Simulation summary

We ran PET-MAD-S 1.6 (machine-learned potential) on Cu$_2$PtSc$_2$ in #139 (remark: without LO-TO splitting) and found that its highest optical phonon frequency at Γ is 269 1/cm.
We ran SevenNet-0 (machine-learned potential) on CdAu$_4$Ca$_5$ in #123 (remark: without LO-TO splitting) and found that its highest optical phonon frequency at Γ is 165 1/cm.
We ran GGA-PBEsol on Al$_4$MnCo$_2$ in #107 (remark: not the ground state; doubtful; without LO-TO splitting) and found that its highest optical phonon frequency at Γ is 393 1/cm.
When C12H30I4N2 in C2/m is calculated with GGA-PBEsol (remark: without LO-TO splitting), the highest optical phonon frequency at Γ is 3081 1/cm. In the lab, C12H30I4N2 (C2/m) shows a highest zone-centre phonon of 3011 cm⁻¹ (ATR infrared).
We ran CHGNet 0.3.0 (machine-learned potential) on CoPuC$_2$ in #38 ((001)-plane biaxial strain: +0.75%) (remark: without LO-TO splitting) and found that its highest optical phonon frequency at Γ is 1150 1/cm.
When ordered InSn$_{0.5}$Ge$_{0.5}$S$_2$ in #10 is calculated with PET-OMat-S (machine-learned potential) (remark: without LO-TO splitting), the highest optical phonon frequency at Γ is 212 1/cm.
When Ni$_5$Co$_4$Fe$_3$ in #123 is calculated with MACE-MPA-0 (machine-learned potential) (remark: without LO-TO splitting), the highest optical phonon frequency at Γ is 258 1/cm.
We ran Stillinger-Weber (force field) on ordered HgTe$_{0.5}$S$_{0.25}$Se$_{0.25}$ in #8 (remark: without LO-TO splitting) and found that its highest optical phonon frequency at Γ is 325 1/cm.